Computed values

With PET-OMat-S (machine-learned potential), we obtain for LuNbSi [P4/nmm, no. 129] a lowest optical phonon frequency at Γ (imaginary shown as negative) of 89.36 cm-1.

With DFT-r2SCAN, we obtain for AlBN$_2$ [Pmc2$_1$, no. 26] (pressure: 2 GPa) a lowest optical phonon frequency at Γ (imaginary shown as negative) of 264.6 cm-1, an orientation-averaged phonon thermal conductivity at 300 K of 67.80 W/m-K and a directionally averaged lattice thermal conductivity at 300 K without isotope scattering of 69.01 W/m-K.

Calculations on ZrB [Cmcm] with DFT (LDA) yield a density of states within about 0.4 eV of the Fermi energy of 0.666 states/eV per atom.

Calculations on LaInSe$_2$ [Pmn2$_1$, no. 31] with PET-OMat-S (machine-learned potential) yield a lowest optical phonon frequency at Γ (imaginary shown as negative) of 40.58 cm-1.

Calculations on IF$_3$ (iodine trifluoride) [Cmc2$_1$, no. 36] (pressure: 1 GPa) with r2SCAN+D3(BJ) yield a volume of 16 Å3/atom.

With DFT-HSE06, we obtain for Au$_3$Ge [Pm$\bar{3}$m, no. 221] (remark: doubtful) an average electron speed at the Fermi level of 10.55 10⁵ m/s.

Calculations on KAg$_2$SbSe$_4$ [I$\bar{4}$2m, no. 121] (+1% biaxial strain in (100), no Poisson relaxation) with HISS yield a calculated band-gap energy of 1.5 eV.

Calculations on V$_2$MoRe [F$\bar{4}$3m, no. 216] (constrained to the V$_2$MoCr lattice) with DFT-HSE06 yield a lowest optical phonon frequency at Γ (imaginary shown as negative) of 242.6 cm-1.

Calculations on Cu$_3$Ni [Pmm2, no. 25] with DFT-PBEsol yield a density of states within about 0.2 eV of the Fermi energy of 0.543 states/eV per atom, an average electron speed at the Fermi level of 4.446 10⁵ m/s, an unscreened plasma energy averaged over polarisation directions of 5.775 eV and a ρ × λ (directional average) of 7.964 10⁻¹⁶ Ω m².

With DFT-HSE06, we obtain for Mg$_2$Hg$_2$SSe$_3$ [P3m1, no. 156] (biaxial ε$_∥$ = -3%, (10$\bar{1}$0) plane) a lowest optical phonon frequency at Γ (imaginary shown as negative) of 19.19 cm-1.

With PET-MAD-S 1.6 (machine-learned potential), we obtain for MoTi3CN [Amm2] a B$_0$ of 218 GPa.

Calculations on YBiO$_3$ [R$\bar{3}$, no. 148] with LAK yield a calculated minimum direct energy gap of 3.260 eV. Measurements on YBiO3 (defective fluorite-type cubic, Fm-3m) find a smallest direct gap of 3.6 eV (film, spectroscopic ellipsometry and optical transmission).

With GFN1-xTB (tight binding), we obtain for anatase titania (biaxial ε$_∥$ = +0.8%, (001) plane) a calculated band-gap energy of 1.7 eV. In experiments on unstrained TiO2 (anatase, I41/amd), the band gap is 3.2 eV (bulk).

Calculations on CaCd$_2$ZnSe$_4$ [R3m, no. 160] with DD-r2SCANH yield a calculated minimum direct energy gap of 2.304 eV.

Calculations on RbN$_3$ (rubidium azide) [R$\bar{3}$m, no. 166] with DFT-PBEsol yield an isotropic shear modulus μ (Hill approximation) of 4.06 GPa, a Young's modulus (Voigt–Reuss–Hill average) of 11.23 GPa, an elastic stiffness c11 of 20.28 GPa, an elastic stiffness c12 of 9.72 GPa and an elastic stiffness c13 of 14.48 GPa.

With AM05, we obtain for Ta$_2$W$_2$MoN$_5$ [P3m1, no. 156] (+0.8% strain applied along the [0001] axis) a density of states within about 0.2 eV of the Fermi energy of 0.402 states/eV per atom, an E$_{strained}$ − E$_{unstrained}$ of 1.200 meV per atom and a uniaxial stress σ (positive in tension) of 4.966 GPa.